Computed values

r2SCAN run on (001) wolframite-type ScNbO₄ surface, 7.6 Å thick film finished: ionization energy = 6.8 eV
PBE run on quartz (SiO₂) [P3₁21, #152], Liᵢ (q = 0), Si-rich limit, 27-atom supercell finished: defect formation energy = 1.4 eV
PBEsol run on copper oxide CuO [P4₂/mmc, #131], V(Cu) (q = 0), Cu-rich limit, 32-atom supercell finished: defect formation energy = 1.4 eV
PBE run on (001) orthorhombic KO₄Cl surface, 7.3 Å thick film finished: ionization energy = 7.3 eV
PBE run on ZrTiN2 [Pmmn], (100) surface, 6.2 Å film finished: surface energy = 2.3 J/m2
rSCAN run on Sb₂STe₂, 2D form (remark: doubtful) finished: ionization energy = 5.9 eV
PBE run on (112̄0) Mg₂PBr surface [R3m, #160], 4.2 Å thick film finished: electron affinity = 3.5 eV
GFN1-xTB (tight binding) run on In₃AlGa₂P₃As₃ [Cm, #8] finished: volume = 24 Å³/atom
CHGNet 0.3.0 (machine-learned potential) run on zinc-blende GaAs [F-43m] finished: volume = 24 Å³/atom; vs measured: volume = 22.59 Å³/atom (diffraction)
PBE0@PBE run on In₆Se₅S, 2D form finished: calculated band gap = 3.2 eV
PBEsol+D3 run on Ga₄As₃Sb [R3m, #160], Te(As) (site 2 of 3), sublattice concentration 1/12 (remark: doubtful: it includes the strain energy of another functional's geometry) finished: substitution energy = 0.5 eV
PBE run on manganese iron gallium fluoride MnFeGa₂F₁₀ [C2/m, #12] finished: lattice constant a = 10.07 Å, lattice constant b = 3.787 Å, lattice constant c = 10.07 Å, density = 3.873 g/cm³, mean distance to the nearest neighbour = 1.915 Å, β of the conventional cell = 100.6 °